First-principles data

crystal & symmetry & system & method & remark & atomic volume [Å3/atom] & observed \\
\hline
CuLiP₂Sr₂ & Pmm2, orthorhombic & - & DFT-r2SCAN & - & 21.6 & - \\
Ga₃Mg₂Os & R-3m, rhombohedral & - & DFT-PBEsol & - & 16.3 & - \\
Ce₂O₃ & P-3m1, trigonal & under biaxial strain of -1.5% in the (11-20) plane & SevenNet-l3i5 (machine-learned potential) & - & 15.2 & unstrained Ce2O3 (P321): volume = 15.80 Å³/atom (diffraction) \\
4H-SiC & P63mc & started as P63mc (form 1) & Tersoff (force field) & - & 10.1 & SiC (R3m): volume = 10.33 Å³/atom (diffraction) \\
BLa₂Pd₄Pt₂ & I4/mmm, tetragonal & under biaxial strain of +2% in the (001) plane & PET-MAD-S 1.6 (machine-learned potential) & - & 17.8 & - \\
NbO₅Ta & Pm, monoclinic & under biaxial strain of +2.4% in the (001) plane & PET-OMat-S (machine-learned potential) & - & 14.8 & - \\
NbIr2Al3 & P4/mmm & - & DFT-PBEsol & - & 14.4 & - \\
F₆NNbO₂ & C2/m, monoclinic & at p = 1 GPa & vdW-DF-cx & - & 12.5 & - \\
LuAl2Ga6 & P6/mmm & - & DFT-PBEsol & - & 17.6 & - \\
infinite-layer NiO₂Pr & - & - & CHGNet 0.3.0 (machine-learned potential) & - & 12.9 & - \\
Sc4Ag2InAl & R-3m & - & DFT-r2SCAN & - & 20.7 & - \\
GaVZn & P6₃/mmc, hexagonal & at p = 6 GPa & DFT-r2SCAN & doubtful & 13.6 & - \\
PtSeTe & P-3m1, trigonal & - & r2SCAN+rVV10 & - & 23.1 & - \\
C₁₀H₁₀Cl₄N₂Pt & C2/m, monoclinic & at p = 3 GPa & r2SCAN+D3(BJ) & - & 10.3 & C10H10Cl4N2Pt (C2/m) at ambient pressure: volume = 11.74 Å³/atom (173 K, diffraction) \\
In₅S₃Sb₃ & Pmm2, orthorhombic & - & DFT-r2SCAN & - & 33.3 & - \\
AlBi₂Sr & P4/mmm, tetragonal & - & DFT (LDA) & - & 27.6 & - \\
C₂Hf₃Sb & P6₃/mmc, hexagonal & under biaxial strain of +0.75% in the (0001) plane & DFT-r2SCAN & - & 15.8 & - \\
CdFO₂Sb & P2₁/m, monoclinic & under uniaxial strain of +2% in the [010] direction & r2SCAN+D3(BJ) & - & 15.3 & - \\
La₂O₆SnSr & R3, rhombohedral & ordering with R3 symmetry, 40% of pairs unlike & SevenNet-l3i5 (machine-learned potential) & doubtful: a label or description may not fit the structure that was computed & 16.1 & - \\
double perovskite Sr2AlTaO6 & Fm-3m & - & DFT-HSE06 & - & 11.8 & - \\
S₅SbW & C2/c, monoclinic & - & DFT-r2SCAN & - & 23.2 & - \\
Cd₆S₅Te & R3, rhombohedral & under uniaxial strain of -0.5% in the [1-100] direction & PET-OMat-S+D3(BJ) (machine-learned potential) & - & 26.6 & - \\
AlB₂LuO₆ & R-3, rhombohedral & under biaxial strain of +1.6% in the (0001) plane & DFT-HSE06 & - & 9.7 & - \\
NaLi2LaP2 & P-3m1 & - & DFT-r2SCAN & - & 19.1 & - \\